Simulation summary

With GGA-PBE, we obtain for the (001) surface of Te (space group Pm-3m) (12.8 Å film) a workfunction of 4.73 eV. Experimentally, Te (phase not stated) has a work function of 4.95 eV (listed as electronic, not thermal, work function). Calculations on the (11-20) surface of Hf4C3N (space group R-3m) (4.9 Å film) with GGA-PBE yield a workfunction of 3.51 eV. Calculations on the β1-Ni3Si (1 1 1) surface (8.1-Å-thick slab) with GGA-PBEsol yield a workfunction of 5.08 eV. Calculations on the MnP-type PtSi (0 1 0) surface (3.6-Å-thick slab) with GGA-PBEsol yield a workfunction of 5.01 eV. Measurements on PtSi (Pnma) find a work function of 5.4 eV (approximate mid-value of reported values). With DFT-LDA, we obtain for the Ni1 Pd1 (0 0 1) surface (space group C2/m, monoclinic) (8.6-Å-thick slab) a workfunction of 5.18 eV. Calculations on a neutral Te-on-Ge antisite in a sheet of GaGeTe (24-atom cell) with GGA-PBE (remark: doubtful) yield a workfunction of 4.01 eV. With GGA-PBEsol, we obtain for the Mo1 Ta1 W1 (1 0 0) surface (space group Fmm2, orthorhombic) (7.9-Å-thick slab) a workfunction of 4.17 eV. Calculations on the (10-10) surface of TaNbC2 (space group R-3m) (3.7 Å film) with GGA-PBE yield a workfunction of 3.69 eV. With GGA-PBE, we obtain for the Al5 In2 (1 0 0) surface (space group C2/m, monoclinic) (8.9-Å-thick slab) a workfunction of 3.86 eV. Calculations on the Ca2 N1 (11-20) surface (space group R-3m, rhombohedral) (5.3-Å-thick slab) with DFT-LDA yield a workfunction of 2.60 eV. Experiment gives Ca2 N1 (R-3m) a work function of 3.5 eV (photoemission). With GGA-PBE, we obtain for the Pd1 Pt1 Si2 (0 1 0) surface (space group P21/m, monoclinic) (5.4-Å-thick slab) a workfunction of 4.68 eV. With GGA-PBE, we obtain for the (001) surface of beta-FeB (space group Pnma) (8.0 Å film) a workfunction of 4.70 eV. Experiment gives FeB (Pnma) a work function of 3.6 eV. Calculations on the (11-20) surface of WC-type ZrS (space group P-6m2) (3.5 Å film) with GGA-PBEsol yield a workfunction of 4.40 eV. With GGA-PBEsol, we obtain for the (1 0 0) surface of VO2(R) (4.5-Å-thick slab) a workfunction of 5.45 eV. In the lab, VO2 (P21/c) shows a work function of 4.81 eV. With GGA-PBE, we obtain for the (10-10) surface of sudburyite (PdSb) (space group P63/mmc, hexagonal) (10.6-Å-thick slab) a workfunction of 4.51 eV. Calculations on the B31 NiSi (1 0 0) surface (10.2-Å-thick slab) with GGA-PBEsol yield a workfunction of 4.90 eV. Experimentally, NiSi (Pnma) has a work function of 4.82 eV. Calculations on the (001) surface of NaHg (space group Cmcm) (8.0 Å film) with GGA-PBE yield a workfunction of 2.96 eV. Calculations on the (100) surface of VNbO4 (space group I-4m2) (5.8 Å film) with GGA-PBEsol yield a workfunction of 3.98 eV. Calculations on the Co1 Rh1 (11-20) surface (space group R-3m, rhombohedral) (7.8-Å-thick slab) with r²SCAN yield a workfunction of 4.39 eV. With r²SCAN, we obtain for the (100) surface of La2Ni2In (space group P4/mbm) (7.5 Å film) a workfunction of 2.56 eV. With GGA-PBE, we obtain for the Pb4 Se5 Sn1 (0 1 0) surface (space group R-3m, rhombohedral) (6.4-Å-thick slab) a workfunction of 4.06 eV. Calculations on the N5 Nb4 Ti1 (1 1 0) surface (space group I4/mmm, tetragonal) (6.6-Å-thick slab) with GGA-PBE yield a workfunction of 3.04 eV. With r²SCAN, we obtain for the (110) surface of rock-salt YN (space group Fm-3m) (5.1 Å film) a workfunction of 2.74 eV. With GGA-PBE, we obtain for the rutile-type IrO2 (1 0 0) surface (4.5-Å-thick slab) a workfunction of 6.00 eV.